Computed values

## C18H24N2O4 [P-1], at 1 GPa
r²SCAN0 results
theoretical VBM–CBM gap: 2.43 eV

## Ag2 Cd1 Cl4 [C2/m], on the lattice of K2CdCl4
hybrid DFT (HSE06) results
theoretical VBM–CBM gap: 3.21 eV

## Ba2 O6 Sb1 Tl1 [Fm$\bar{3}$m], -3% biaxial strain in the (001) plane
r²SCANh results
theoretical VBM–CBM gap: 1.39 eV

## As1 Ba1 Cu1 O1 Sr1 [Cm]
sX-LDA results
remark: doubtful: a label or description may not fit the structure that was computed
theoretical VBM–CBM gap: 1.00 eV

## ScZr2Au3Al3 [Amm2]
hybrid DFT (HSE06) results
theoretical VBM–CBM gap: 0.00 eV

## C$_{28}$H$_{20}$N$_{2}$O$_{4}$ [C2/c]
DD-r²SCANH results
theoretical VBM–CBM gap: 2.55 eV

## AuNiSn [P-62m], +1.6% biaxial strain in the (11-20) plane
hybrid DFT (HSE06) results
theoretical VBM–CBM gap: 0.00 eV

## Mg2 Pb1 Se2 Te1 [Cmc2$_{1}$], on the lattice of Mg2CdSe2Te
LAK results
theoretical VBM–CBM gap: 2.04 eV

## Rh1 W5 [P4/mmm]
HSEsol results
theoretical VBM–CBM gap: 0.00 eV

## tellurite (TeO$_{2}$), -1.5% biaxial strain in the (001) plane
HSE06+D3 results
theoretical VBM–CBM gap: 3.40 eV
observed: unstrained TeO2 (Pbca): optical gap = 3.7 eV (optical absorption)

## As5 B6 Sb1 [Cm]
mTASK results
theoretical VBM–CBM gap: 1.29 eV

## Al4 Cd1 O8 Zn1 [F$\bar{4}$3m], at 8 GPa
DFT-PBEsol results
theoretical VBM–CBM gap: 3.42 eV